According to PET-MAD-S 1.6 (machine-learned potential), KCdF₂Br (space group P4/mmm, #123) has a bulk modulus of 47 GPa.
According to DFT-PBEsol, Zr₆CO₅ (space group P4/mmm, #123) has a bulk modulus of 189 GPa.
According to DFT-HSE06, TaV₂N₃ (space group P4/mmm, #123) has a bulk modulus of 302 GPa.
According to DFT-HSE06, TaPd₂P₂ (space group P3̄m1, #164) has a bulk modulus of 179 GPa.
According to DFT-PBEsol, ordered Mg₀.₇₅Cd₀.₂₅O (space group P3m1, #156) has a bulk modulus of 113 GPa.
According to PET-OMAD-S+D3(BJ) (machine-learned potential), LiYSe₂ (space group P3̄m1, #164) has a bulk modulus of 46 GPa.
According to HISS, GePb3C3Sn (space group Amm2) has a bulk modulus of 93 GPa.
According to DFT-PBEsol, InAlB₂P₄ (space group Pmm2, #25) has a bulk modulus of 108 GPa.
At the rigid-ion Morse (force field) level, BaSr₂O₃ (space group Cmcm, #63) shows a bulk modulus of 65 GPa.
At the DFT-PBEsol level, AgCuAl₂O₄ (space group P6̄m2, #187) shows a bulk modulus of 177 GPa.
According to PET-OMat-S (machine-learned potential), LaPtTe (space group P-6m2) has a bulk modulus of 83 GPa.
According to DFT-PBEsol, AlVO4 (space group Cmcm) has a bulk modulus of 114 GPa.
At the DFT-PBEsol level, IrIn₂ (space group P6̄2m, #189) shows a bulk modulus of 124 GPa.
At the DFT-PBEsol level, Al₃N₂P (space group Imm2, #44) shows a bulk modulus of 146 GPa.
According to DFT-PBEsol, Fe₂CrCSn (space group P4/mmm, #123) has a bulk modulus of 198 GPa.
According to DFT-PBEsol, wurtzite BeS has a bulk modulus of 97 GPa. Experiment gives BeS (F-43m) a bulk modulus of 105 GPa.